DFT results

Q: What does PET-MAD-S 1.6+D3(BJ) (machine-learned potential) give for AlGa3S4F4 (space group P3m1)?
A: The volume is 19.0 Å³/atom.

Task: estimate the DFT-r2SCAN result for MAX-phase Mo2GaC.
Answer: volume 13.2 Å³/atom

Task: estimate the PET-OMat-S (machine-learned potential) result for CoPTe (space group P213).
Answer: volume 16.6 Å³/atom

Q: What does DFT-r2SCAN give for Mg2GeSiO6 (space group Cc)?
A: The volume is 10.5 Å³/atom.

Task: estimate the PET-MAD-S 1.6 (machine-learned potential) result for Pt3Cu (space group R-3m).
Answer: volume 14.5 Å³/atom

Q: What does DFT (LDA) give for Nb2VC2 (space group P4/mbm)?
A: The volume is 10.6 Å³/atom.

Q: What does DFT-HSE06 give for cesium hexafluoroiodate(V) (space group R-3)?
A: The volume is 20.9 Å³/atom.

Task: estimate the DFT-PBEsol result for TiRuIr2O8 (space group Imm2).
Answer: volume 10.5 Å³/atom

Q: What does PET-OMAD-S (machine-learned potential) give for CaZrP2 (space group R3m)?
A: The volume is 21.0 Å³/atom.

Task: estimate the PET-OMat-S (machine-learned potential) result for Sn6TeSe3S4 (space group P1).
Answer: volume 28.8 Å³/atom

Q: What does DFT-r2SCAN give for 211 MAX phase Ti2AlC?
A: The volume is 13.9 Å³/atom.

Q: What does DFT-PBEsol give for Ni3Ag3Sn2 (space group R-3m)?
A: The volume is 15.5 Å³/atom.

Q: What does DFT-PBEsol give for Ru4CoNi3Al8 (space group I4/mmm)?
A: The volume is 12.4 Å³/atom.

Q: What does DFT-r2SCAN give for Mg4HgSeTe4 (space group I-4) (remark: doubtful)?
A: The volume is 32.4 Å³/atom.

Q: What does rev-vdW-DF2 give for Zr2I4BrCl (space group Pm)?
A: The volume is 35.3 Å³/atom.

Q: What does DFT-r2SCAN give for Mg4Hf3ZrCu3AgIn4 (space group R3m)?
A: The volume is 19.1 Å³/atom.

Task: estimate the PET-OMat-S (machine-learned potential) result for RuPt (space group R-3m).
Answer: volume 14.6 Å³/atom

Task: estimate the DFT-r2SCAN result for Ho2O3 (space group P-3m1) (remark: not the ground state; doubtful: the cell isn't fully relaxed).
Answer: volume 13.4 Å³/atom
Experiment gives Ho2O3 (Ia-3) a volume of 14.80 Å³/atom (diffraction).

Task: estimate the vdW-DF-C09 result for In3TaO4 (space group Imm2) (remark: doubtful: it relaxed to a cell whose proportions differ from the given one's by over 8%).
Answer: volume 19.2 Å³/atom

Task: estimate the rev-vdW-DF2 result for Hg2SeS (space group P21/m).
Answer: volume 26.1 Å³/atom

Task: estimate the SevenNet-l3i5 (machine-learned potential) result for Ag5In2Sn2 (space group P-1) (remark: doubtful: it relaxed to a cell whose proportions differ from the given one's by over 8%).
Answer: volume 21.6 Å³/atom

Q: What does DFT-PBEsol give for MgY2Zn2Cd2 (space group C2/m)?
A: The volume is 21.4 Å³/atom.

Q: What does SevenNet-l3i5 (machine-learned potential) give for Mn2VCr3W2O16 (space group Imm2) (remark: not the ground state)?
A: The volume is 10.9 Å³/atom.

Q: What does DFT-PBEsol give for BaSrBi2O6 (space group Cm)?
A: The volume is 16.0 Å³/atom.